Computed values

Al2PSb (space group R3m), -1% uniaxial strain along [0001] by PBE => lattice constant a 4.149 Å, lattice constant c 20.20 Å, density 3.420 g/cm³, mean distance to the nearest neighbour 2.462 Å, shortest distance from Sb to its first shell of neighbours 2.605 Å, longest distance from Sb to its first shell of neighbours 2.664 Å
CaLuNH2 (space group P-6m2) by PBE0 (remark: doubtful: the step to a band edge, which was taken from another method's bands, may not hold here) => calculated band gap 1.61 eV
Cd2ZnBr6 (space group P-3m1) by PBE+D3(BJ) => mean electron mass 0.27 m_e
Ni4AgCuSn2 (space group P4/mmm), -3% (100) biaxial strain by PBE => density 9.748 g/cm³, mean distance to the nearest neighbour 2.539 Å, shortest distance from Ni to its first shell of neighbours 2.512 Å, strain normal to the (100) plane 2.836 %
Ni3Cu3Sn2 (space group R3m), 3 GPa by LDA => density of states within about 0.2 eV of the Fermi level 0.430 states/eV per atom
Ta2NbPO10 (space group Pmm2) by PBE (remark: doubtful: it includes the strain energy of another functional's geometry) => energy of formation -2.31 eV/atom
fcc Sb by PBE+D3 => volume 26.7 Å³/atom; vs measured: volume = 24.49 Å³/atom (diffraction)
Sr2HfRuO6 (space group P4/mmm) by PBE => lattice constant a 5.730 Å, lattice constant c 4.067 Å, density 6.849 g/cm³, mean distance to the nearest neighbour 2.176 Å
LaFeZn (space group Pm) by PBE => lattice constant a 7.300 Å, lattice constant b 4.083 Å, lattice constant c 16.35 Å, β of the conventional cell 90.00 °
Cd2PI, free-standing 2D crystal, same cell size and shape as Cd2AsI by PBE => calculated smallest direct gap 0.583 eV
LaAlPb (space group I41md) by PET-MAD-S 1.6 (machine-learned potential) => lowest optical phonon at the zone centre (negative if imaginary) -75.75 cm⁻¹
ordered BiTe0.5Se0.5 (space group P3m1) by HSE06 (remark: doubtful: the step to a band edge, which was taken from another method's bands, may not hold here) => calculated smallest direct gap 0.161 eV
Zr3GeO8 (space group I-42m), uniaxial [110] strain of -1% by PBE => energy relative to the unstrained cell 0.983 meV/atom, uniaxial stress, positive in tension -2.642 GPa
NbW3SSe7 (space group P3m1), uniaxial [1-100] strain of +2% by PBE (remark: doubtful) => density of states within about 0.4 eV of the Fermi level 0.209 states/eV per atom
beta′-ZnAg by r²SCAN => volume 15.5 Å³/atom; vs measured: volume = 15.72 Å³/atom (diffraction)
PbBi2Se4, free-standing 2D crystal, uniaxial strain ε_yy = +1%, y in-plane and ⊥ shortest lattice vector by PBE => calculated smallest direct gap 1.197 eV